Calculated properties

Compound & Space group & System & experiment & Method & Remark & Result \\
\hline
CaSe2Y & R-3m, No. 166 & chlorine at the selenium position, 1 in every 14 substituted & - & HSE & - & ΔE_sub 1.35 eV \\
Co4Ni3Pt3 & Cmmm, No. 65 & - & - & r²SCAN & - & magnetic moment per atom 1.13 μB/atom \\
Cs2TiF4Cl2 & C2/m & (010) surface, 13.7 Å film & - & HISS+SOC & - & VBM depth below vacuum 8.73 eV \\
molybdenum hemicarbide (Mo2C) & R-3m, No. 166 & (11-20) facet, 8.9 Å thick & - & HISS & doubtful: it includes the strain energy of another functional's geometry & surface formation energy 3.62 J/m² \\
AuCa2Ga (0 1 0) & Amm2, No. 38 & 6.1 Å thick & - & SevenNet-l3i5 (machine-learned potential) & - & surface formation energy 0.54 J/m² \\
Nb3S4 & P63/m, No. 176 & ruthenium at the niobium position, 1 in every 12 substituted & - & PET-OMat-S (machine-learned potential) & - & ΔE_sub 2.14 eV \\
Al5Fe8Ge2Zn & Amm2, No. 38 & near configuration & - & r²SCAN & doubtful & shortest Zn···Zn pair distance d_min 2.967 Å \\
IrMgZn & C2/m, No. 12 & neutral iridium antisite on the magnesium site, 36-atom host supercell, chemical potentials taken from the elemental phases & - & GGA-PBEsol & - & formation enthalpy 1.89 eV \\
BiInRh & F-43m, No. 216 & - & - & HSE & doubtful: it includes the strain energy of another functional's geometry & enthalpy of formation -0.38 eV per atom \\
O6RaSb2 & P-31m, No. 162 & - & - & GGA-PBEsol & - & average volume per atom 16.3 Å^3/atom \\
In2Mg3Ni2 & R-3m, No. 166 & neutral vacant indium site, 28-atom host supercell, chemical potentials taken from the elemental phases & - & GGA-PBEsol & - & formation enthalpy 1.90 eV \\
Al4CoIrNi2 & R-3m, No. 166 & ruthenium at the iridium position, 1 in every 4 substituted & - & HSE & - & electronic density of states near the Fermi level (within about 0.4 eV) 0.172 states/eV per atom; spin polarization near EF 31.45 %; net magnetic moment of the simulation cell (spin only) 9.024 μ_B; max. atomic spin moment ms 1.576 μ_B \\
low cordierite Al4Mg2O18Si5 & - & neutral vacant aluminum site (site 2 of 2), 58 atoms per supercell & - & HSE12 & - & calculated largest spacing between adjacent energy levels near the Fermi level 3.107 eV; calculated energy gap between occupied and unoccupied states 1.565 eV; net magnetic moment of the simulation cell (spin only) 3 μ_B; max. atomic spin moment ms 0.737 μ_B \\
Fe4NbTi (10-10) & P-3m1, No. 164 & 4.0 Å thick & - & r²SCAN & doubtful & work function 4.17 eV \\
Ge3Si & R-3, No. 148 & - & - & LDA & - & electronic density of states near the Fermi level (within about 0.4 eV) 0.190 states/eV per atom \\
Y8ZnP3Te4 & R-3m & neutral P interstitial, 32-atom cell & - & HSE & - & electronic density of states near the Fermi level (within about 0.4 eV) 0.340 states/eV per atom \\
aluminum trichloride (AlCl3) & R-3, No. 148 & free-standing 2D crystal, N = 2 layers & - & optB88-vdW & - & calculated lowest direct bandgap 5.638 eV \\
InMg3Pd3 & R-3m, No. 166 & gold at the palladium position, 1 in every 12 substituted & - & LDA & - & electronic density of states near the Fermi level (within about 0.4 eV) 0.357 states/eV per atom \\
ScPtIn2 & Cmcm & Ga substituting for In, 1 in 16 & - & r²SCAN & - & ΔE_sub -0.21 eV \\
anhydrous magnesium sulfate (MgSO4) & I-4, No. 82 & - & MgSO4 (Pnma): volume 11.30 Å³/atom (4 K, diffraction) & r²SCAN & - & average volume per atom 17.0 Å^3/atom \\
NiAuZn3 & P21/m & (010) surface, 3.7 Å film & - & GGA-PBEsol & - & work function 3.87 eV \\
BiNb5 & C2/m, No. 12 & tin at the bismuth position, 1 in every 4 substituted & - & MACE-MPA-0 (machine-learned potential) & - & ΔE_sub -0.84 eV \\
L12 Fe3Pt & Pm-3m & In substituting for Fe, 1 in 24 & - & HSE & doubtful: the cells may differ in a second way, such as a distortion that only some of them made, so their differences needn't come from the stated change & ΔE_sub -1.12 eV \\
Hf2Zr2SeS3Te4 & Cm & - & - & rev-vdW-DF2 & - & electronic density of states near the Fermi level (within about 0.4 eV) 0.308 states/eV per atom; alloy formation enthalpy from the P-3m1 parent compounds HfZrSe2Te2 and HfZrS2Te2 0.011 meV/atom \\